Q: What does LDA give for CsCl-type VFe?
A: The B_0 is 268 GPa.
Experiment gives it a bulk modulus of 176 GPa (ultrasonic pulse-echo).

Q: What does PET-OMAD-S (machine-learned potential) give for In4Al2Sb3As3 in Pmm2?
A: The lowest optical phonon frequency at Γ (imaginary shown as negative) is 34.47 cm⁻¹.

Task: estimate the LDA result for ordered Hf0.6Ti0.4Se1.2Te0.8 in P3m1, No. 156.
Answer: DOS within ~0.4 eV of E_F 0.307 states/eV per atom

Task: estimate the GGA-PBE result for ordered Ge0.75Si0.25 in C2/m, No. 12 (remark: doubtful: it includes the strain energy of another functional's geometry).
Answer: formation enthalpy 0.04 eV/atom

Q: What does r²SCAN give for Sr2HfNbO6 in P4/mmm, No. 123?
A: The DOS within ~0.2 eV of E_F is 0.250 states/eV per atom.

Q: What does HSE03 give for an ultrathin sheet of ordered W0.5Mo0.5O3 (biaxial strain ε_∥ = -1.5%)?
A: The calculated E_gap is 1.86 eV.

Q: What does GGA-PBE give for MoAg in Cmmm, No. 65 (under uniaxial strain of +3% in the [100] direction)?
A: The DOS within ~0.2 eV of E_F is 0.703 states/eV per atom and the average electron speed at the Fermi level is 5.575 10⁵ m/s.

Task: estimate the WC result for layered perovskite Sr2MoO4 in I4/mmm (+2.4% uniaxial strain along [110], other dimensions held).
Answer: DOS within ~0.2 eV of E_F 0.404 states/eV per atom

Task: estimate the PBE+U result for LuAgMnO4 in Pbcm, No. 57.
Answer: calculated band gap on the k-point mesh, which may exceed the true gap (0 if below 0.1 eV) 0.00 eV

Task: estimate the LDA result for RuPt2NiSi2 in R-3m, No. 166 (at 5 GPa).
Answer: lattice parameter a 3.225 Å, unit-cell edge length c 27.78 Å, calculated density 12.07 g/cm3, mean nearest-neighbour distance 2.356 Å, minimum distance from Ni to its nearest neighbors 2.270 Å and longest Ni bond length in the first coordination shell 2.270 Å

Task: estimate the MACE-MPA-0 (machine-learned potential) result for Sr2HfRuO6 in I4/m, No. 87.
Answer: lowest optical phonon frequency at Γ (imaginary shown as negative) -35.95 cm⁻¹

Task: estimate the PET-MAD-S 1.6 (machine-learned potential) result for SnO2 (tin(IV) oxide) in P3221, No. 154.
Answer: atomic volume 16.8 Å³/atom
Experiment gives SnO2 (P42/mnm) a volume of 11.97 Å³/atom (diffraction).

Q: What does GGA-PBEsol give for ordered Mg0.125Hg0.375Zn0.5S in Pm, No. 6 (under uniaxial strain of +0.75% in the [100] direction)?
A: The longest Zn bond length in the first coordination shell is 2.402 Å and the mean ε_trans is -0.251 %.

Task: estimate the SevenNet-l3i5 (machine-learned potential) result for ordered Ge1.5Si1.5N4 in C2, No. 5.
Answer: formation enthalpy -0.53 eV/atom

Q: What does GGA-PBEsol give for TiVMnCu in P4mm?
A: The DOS within ~0.2 eV of E_F is 1.063 states/eV per atom and the average electron speed at the Fermi level is 2.216 10⁵ m/s.

Task: estimate the HSE06@PBE result for hexagonal lithium iodide ((0001)-plane biaxial strain: -1.2%).
Answer: calculated E_g^dir 5.268 eV
In experiments on LiI (P63mc), the optical gap is 6.12 eV (film, exciton spectrum).

Task: estimate the HSE06@PBE result for ordered Ga0.25Al0.75N in P-43m, No. 215 ((001)-plane biaxial strain: -0.8%).
Answer: calculated E_g^dir 4.643 eV
As measured, Ga0.25Al0.75N (alloy, wurtzite, P63mc) has a band gap of 5.25 eV (film, 300 K, deep-UV photoluminescence).

Task: estimate the MACE-MPA-0 (machine-learned potential) result for TlNaI2 in P4/mmm, No. 123.
Answer: atomic volume 36.7 Å³/atom

Task: estimate the LDA (VWN) result for Tc2N in P63/mmc.
Answer: DOS within ~0.2 eV of E_F 0.533 states/eV per atom

Task: estimate the r2SCAN+SOC result for ThOs2B2 in Fddd (+1.5% biaxial strain in the (010) plane).
Answer: calculated E_gap 0.00 eV

Q: What does MACE-MPA-0 (machine-learned potential) give for Ba2CdHgS4 in Pmn21?
A: The formation enthalpy is -1.24 eV/atom.

Q: What does GGA-PBE give for WMo3Se2Te6 in Imm2 (remark: doubtful)?
A: The hole effective mass (harmonic mean over directions) is 0.732 m0.

Task: estimate the HSE06@PBE result for Li2TaSbO6 in R3, No. 146 (sheared by +4.5% between the [0001] and [11-20] axes).
Answer: calculated E_gap 4.81 eV

Task: estimate the PET-OMat-S (machine-learned potential) result for Sr2ZrFeO6 in Fm-3m, No. 225.
Answer: atomic volume 13.1 Å³/atom